{"compound": "BaHfV2O8", "space_group": "P-3m1", "method": "HSE06", "calculated smallest direct gap [eV]": 4.781}
{"compound": "In2Ga4AlSb7", "space_group": "Imm2", "method": "HISS", "calculated smallest direct gap [eV]": 1.019}
{"compound": "27R-SiC", "system": "uniaxially strained by +3% along [1-100]", "measured": "unstrained SiC (cubic, F-43m): smallest direct gap 6.0 eV (300 K)", "method": "HSE06", "calculated smallest direct gap [eV]": 4.095, "energy relative to the unstrained cell [meV/atom]": 13.98, "uniaxial stress, positive in tension [GPa]": 14.40}
{"compound": "CaAgP", "space_group": "P63/mmc", "method": "optB88-vdW", "calculated smallest direct gap [eV]": 0.248}
{"compound": "R-Nb2O5", "space_group": "C2/m", "system": "+2% uniaxial strain along [010]", "measured": "unstrained Nb2O5 (orthorhombic T-phase, Pbam): band gap 3.42 eV (powder, UV-vis spectroscopy)", "method": "evGW@r2SCAN", "calculated smallest direct gap [eV]": 5.163}
{"compound": "Ba2MgO2I2", "space_group": "I4/mmm", "method": "DD-RSH-CAM+SOC", "calculated smallest direct gap [eV]": 5.448}
{"compound": "MgSnS3", "space_group": "Pnma", "method": "HSE06", "calculated smallest direct gap [eV]": 1.369}
{"compound": "KLi2As", "space_group": "R3m", "method": "B3LYP", "calculated smallest direct gap [eV]": 1.350}
{"compound": "InSn3C3N", "space_group": "Pm", "method": "PBEsol", "calculated smallest direct gap [eV]": 0.490}
{"compound": "CdPbS2", "space_group": "R3m", "system": "cell parameters taken from CdHgS2", "method": "DD-r2SCANH", "calculated smallest direct gap [eV]": 2.131}
{"compound": "RbNaZn2As2", "space_group": "P-3m1", "method": "LDA (VWN)", "remark": "doubtful: the gap is so narrow that the bands may be crossed or inverted", "calculated smallest direct gap [eV]": 0.124}
{"compound": "beta-BaZrF6", "system": "(001) plane strained biaxially by -1.5%", "method": "HSE06", "calculated smallest direct gap [eV]": 8.833, "energy relative to the unstrained cell [meV/atom]": 2.423, "mean in-plane stress, positive in tension [GPa]": -1.678}
{"compound": "Ca2V2O7", "space_group": "P-1", "system": "uniaxially strained by +3% along [010]", "measured": "unstrained Ca2V2O7 (P-1): band gap 2.67 eV (powder, UV-visible absorption edge)", "method": "BEEF-vdW", "calculated smallest direct gap [eV]": 2.874}
{"compound": "Sc2Te3", "space_group": "C2/c", "method": "HSE06", "calculated smallest direct gap [eV]": 0.998}
{"compound": "Ga2Te5", "space_group": "I4/m", "system": "+0.75% uniaxial strain along [100]", "measured": "Ga2Te5 (I4/m): smallest direct gap 1.36 eV (film, optical absorption corrected for scattering)", "method": "HSE06", "calculated smallest direct gap [eV]": 1.714, "energy relative to the unstrained cell [meV/atom]": 0.196, "uniaxial stress, positive in tension [GPa]": 0.254}
{"compound": "TiSnS2Te2", "space_group": "C2", "system": "cell parameters taken from WSnS2Te2", "method": "B3LYP", "calculated smallest direct gap [eV]": 1.401}
{"compound": "Cd4Hg3S6Se", "space_group": "R3m", "system": "P = 2 GPa", "method": "HSE06", "calculated smallest direct gap [eV]": 0.707}
{"compound": "Rb2SCl6", "space_group": "Fm-3m", "system": "uniaxially strained by +0.5% along [111]", "method": "PBEsol+D3(BJ)", "calculated smallest direct gap [eV]": 2.238}
{"compound": "SnS2", "space_group": "Pbca", "system": "on the lattice of ZrS2", "measured": "unstrained SnS2 (CdI2 type, P-3m1): smallest direct gap 2.88 eV (single crystal, forbidden direct transitions, optical absorption)", "method": "r2SCAN", "calculated smallest direct gap [eV]": 0.338}
{"compound": "rhombohedral CdSnO3", "system": "+1.5% strain along [11-20], no Poisson relaxation", "measured": "unstrained CdSnO3 (ilmenite, R-3): band gap 3.07 eV", "method": "HSE06", "calculated smallest direct gap [eV]": 2.798, "energy relative to the unstrained cell [meV/atom]": 2.481, "uniaxial stress, positive in tension [GPa]": 4.041}
{"compound": "Na2SrGeI6", "space_group": "R3", "method": "PBEsol+D3", "calculated smallest direct gap [eV]": 3.036}
{"compound": "LiSr2BiO", "space_group": "P4/mmm", "method": "HSE06", "calculated smallest direct gap [eV]": 0.447}
{"compound": "AlBP2", "space_group": "P3m1", "system": "+2% strain along [11-20], no Poisson relaxation", "method": "HSE06", "calculated smallest direct gap [eV]": 1.922}
{"compound": "bismuthinite (Bi2S3)", "system": "uniaxially strained by -0.8% along [001]", "measured": "Bi2S3 (Pnma): smallest direct gap 1.7 eV (electrodeposited film)", "method": "HSE06+D3(BJ)", "calculated smallest direct gap [eV]": 1.884, "energy relative to the unstrained cell [meV/atom]": 0.310, "uniaxial stress, positive in tension [GPa]": -0.551}
{"compound": "InGaAlAs3", "space_group": "Cc", "system": "on the lattice of InGaAlP3", "method": "HSE06", "calculated smallest direct gap [eV]": 2.235}
{"compound": "Li3NbS3Te", "space_group": "R3m", "system": "(0001) plane strained biaxially by +1%", "method": "TM", "calculated smallest direct gap [eV]": 2.611}
{"compound": "CuAgZnSiS4", "space_group": "I-4", "method": "HSE06", "calculated smallest direct gap [eV]": 2.407, "hole mass (harmonic mean over directions) [m_e]": 0.558}
{"compound": "Ba3Hf2O7", "space_group": "I4/mmm", "system": "(100) plane strained biaxially by +0.75%", "method": "B3PW91", "calculated smallest direct gap [eV]": 5.569}
{"compound": "Ba4P2IBr", "space_group": "P2/m", "method": "HSE06", "calculated smallest direct gap [eV]": 1.930}
{"compound": "Zn2GeSiN4", "space_group": "I-42m", "system": "uniaxially strained by -2% along [001]", "method": "evGW0@r2SCAN", "calculated smallest direct gap [eV]": 3.657}
{"compound": "CaV2O6", "space_group": "C2/m", "method": "LDA", "calculated smallest direct gap [eV]": 2.741}
{"compound": "GaBNP", "space_group": "P3m1", "method": "HSE06", "calculated smallest direct gap [eV]": 1.443}